When MnZr2Ta [Immm] is calculated with MACE-MPA-0 (machine-learned potential), the bulk modulus is 134 GPa.
We ran LDA on Ca2ReNi2 [C2/m] (on the lattice of Ca2MnNi2) and found that its density of states within about 0.4 eV of the Fermi level is 0.923 states/eV per atom.
We ran PBEsol on AlPS4 [I-4] and found that its elastic constant C13 is 23.67 GPa, its elastic constant C33 is 40.74 GPa, its elastic constant C44 is 27.05 GPa, its Poisson's ratio (Hill average) is 0.230, its longitudinal speed of sound in a polycrystal is 4.448 km/s and its transverse speed of sound in a polycrystal is 2.635 km/s.
When Sc2Te3 [R-3c] is calculated with PET-MAD-S 1.6 (machine-learned potential), the volume is 30.7 Å³/atom. Measurements on Sc2Te3 (Fddd) find a volume of 29.41 Å³/atom (298 K, diffraction).
We ran PBEsol on YPbSnI7 [Cm] and found that its mean electron mass is 0.32 m_e.
When PbP2Te4 [R-3m] is calculated with MS-B86bl, the hole mass (harmonic mean over directions) is 0.188 m_e.
When ordered ZnS0.25Se0.5Te0.25 [I-4] is calculated with r2SCAN, the volume is 23.3 Å³/atom.
We ran N12 on Ac2ZnO4 [I4/mmm] and found that its elastic Debye temperature is 362.1 K.